Simulation summary

1. RuOs3Si4 in Im-3m: DFT-PBEsol vL (polycrystal) 6.144 km/s, polycrystalline shear wave velocity 3.240 km/s, Debye temperature ΘD from the average sound velocity 463.4 K
2. antifluorite lithium sulphide, +4.5% shear, axes [110] and [001]: DFT-PBEsol vL (polycrystal) 7.159 km/s, polycrystalline shear wave velocity 4.450 km/s, Debye temperature ΘD from the average sound velocity 591.3 K
3. ZrTiNi2Sn2 in P-4m2: DFT-PBEsol vL (polycrystal) 5.546 km/s, polycrystalline shear wave velocity 3.140 km/s, Debye temperature ΘD from the average sound velocity 398.2 K
4. LaYRu4Si4 in Cmmm: DFT-PBEsol vL (polycrystal) 5.929 km/s, polycrystalline shear wave velocity 3.309 km/s, Debye temperature ΘD from the average sound velocity 428.4 K
5. YScCu2 in Fm-3m: DFT-PBEsol vL (polycrystal) 4.688 km/s, polycrystalline shear wave velocity 2.364 km/s, Debye temperature ΘD from the average sound velocity 299.1 K
6. zinc silicon nitride in R-3m, under biaxial strain of +2% in the (11-20) plane: DFT-PBEsol vL (polycrystal) 7.807 km/s, polycrystalline shear wave velocity 4.160 km/s, Debye temperature ΘD from the average sound velocity 670.1 K
7. L12 AuAg3: PET-OMAD-S (machine-learned potential) vL (polycrystal) 3.705 km/s, polycrystalline shear wave velocity 1.790 km/s, Debye temperature ΘD from the average sound velocity 234.6 K
8. bcc chromium metal, at 6 GPa: PET-OMAD-S (machine-learned potential) vL (polycrystal) 7.164 km/s, polycrystalline shear wave velocity 3.558 km/s, Debye temperature ΘD from the average sound velocity 537.0 K; vs experiment: Cr (Im-3m) at ambient pressure: transverse speed of sound 4000 m/s (polycrystal), Debye temperature 630 K (compiled low-temperature limit); Cr (bcc, Im-3m) at ambient pressure: longitudinal speed of sound 6622 m/s (polycrystal)
9. Al6P5N in P31m: PET-OMat-S (machine-learned potential) vL (polycrystal) 8.059 km/s, polycrystalline shear wave velocity 4.524 km/s, Debye temperature ΘD from the average sound velocity 565.0 K
10. rock-salt barium monoselenide, under biaxial strain of +0.75% in the (001) plane: DFT-PBEsol vL (polycrystal) 3.680 km/s, polycrystalline shear wave velocity 2.121 km/s, Debye temperature ΘD from the average sound velocity 212.9 K
11. titanium mononitride: PET-OMAD-S (machine-learned potential) vL (polycrystal) 9.546 km/s, polycrystalline shear wave velocity 5.481 km/s, Debye temperature ΘD from the average sound velocity 862.5 K; vs experiment: longitudinal speed of sound 9.4 km/s (Brillouin scattering), transverse speed of sound 5.72 km/s (Brillouin scattering), Debye temperature 636 K (rock-salt (B1))
12. Sc3AgN in Pm-3m: PET-MAD-S 1.6 (machine-learned potential) vL (polycrystal) 6.474 km/s, polycrystalline shear wave velocity 3.695 km/s, Debye temperature ΘD from the average sound velocity 476.0 K
13. Mo3Ag in Pm-3m: PET-OMAD-S (machine-learned potential) vL (polycrystal) 5.623 km/s, polycrystalline shear wave velocity 2.740 km/s, Debye temperature ΘD from the average sound velocity 368.6 K
14. rock-salt yttrium monosulphide, at 1.5 GPa: PET-OMAD-S (machine-learned potential) vL (polycrystal) 5.651 km/s, polycrystalline shear wave velocity 2.908 km/s, Debye temperature ΘD from the average sound velocity 357.0 K; vs experiment: YS (Fm-3m) at ambient pressure: longitudinal speed of sound 5.794 km/s (single crystal, isotropic average of ultrasonic single-crystal elastic constants), transverse speed of sound 3.181 km/s (single crystal, isotropic average of ultrasonic single-crystal elastic constants); YS (NaCl structure, Fm-3m) at ambient pressure: Debye temperature 387 K (from elastic constants)
15. gallium(III) phosphide, under biaxial strain of -2% in the (111) plane: DFT-PBEsol vL (polycrystal) 6.277 km/s, polycrystalline shear wave velocity 3.549 km/s, Debye temperature ΘD from the average sound velocity 436.8 K; vs experiment: unstrained GaP (F-43m): longitudinal speed of sound 6.32 km/s (298 K), transverse speed of sound 3.75 km/s; unstrained GaP (sphalerite, F-43m): Debye temperature 446 K
16. zinc-blende beryllium selenide, +1.2% strain applied along the [110] axis: DFT-PBEsol vL (polycrystal) 5.886 km/s, polycrystalline shear wave velocity 3.520 km/s, Debye temperature ΘD from the average sound velocity 451.2 K
17. Al3Pt in Pm-3n: PET-OMAD-S (machine-learned potential) vL (polycrystal) 5.101 km/s, polycrystalline shear wave velocity 2.675 km/s, Debye temperature ΘD from the average sound velocity 360.6 K
18. VFe2In in Fm-3m: PET-OMAD-S (machine-learned potential) vL (polycrystal) 5.921 km/s, polycrystalline shear wave velocity 2.948 km/s, Debye temperature ΘD from the average sound velocity 421.6 K
19. ScNi in Pm-3m: PET-OMAD-S (machine-learned potential) vL (polycrystal) 5.528 km/s, polycrystalline shear wave velocity 2.872 km/s, Debye temperature ΘD from the average sound velocity 386.3 K
20. Sn3Si5 in P-43m: PET-OMAD-S (machine-learned potential) vL (polycrystal) 5.056 km/s, polycrystalline shear wave velocity 2.744 km/s, Debye temperature ΘD from the average sound velocity 311.9 K
21. B1 lead sulphide, at 1 GPa: DFT-PBEsol vL (polycrystal) 3.743 km/s, polycrystalline shear wave velocity 2.084 km/s, Debye temperature ΘD from the average sound velocity 235.3 K; vs experiment: PbS (Fm-3m) at ambient pressure: transverse speed of sound 1900 m/s (300 K, ultrasonic pulse-echo), Debye temperature 229 K (from elastic constants); PbS (NaCl type, Fm-3m) at ambient pressure: longitudinal speed of sound 3460 m/s, or 3.46 km/s
22. W3Ni in Pm-3m: MACE-MPA-0 (machine-learned potential) vL (polycrystal) 4.716 km/s, polycrystalline shear wave velocity 2.073 km/s, Debye temperature ΘD from the average sound velocity 285.0 K
23. Ti3Pt in Pm-3n: PET-OMAD-S (machine-learned potential) vL (polycrystal) 5.241 km/s, polycrystalline shear wave velocity 2.856 km/s, Debye temperature ΘD from the average sound velocity 381.0 K
24. AuAl2 in Fm-3m, on the lattice of PtAl2: PET-OMAD-S (machine-learned potential) vL (polycrystal) 4.832 km/s, polycrystalline shear wave velocity 2.221 km/s, Debye temperature ΘD from the average sound velocity 289.3 K; vs experiment: unstrained AuAl2 (CaF2 type, Fm-3m): Debye temperature 297 K (calorimetric, from 1.4-4.2 K heat capacity, low-temperature calorimetry)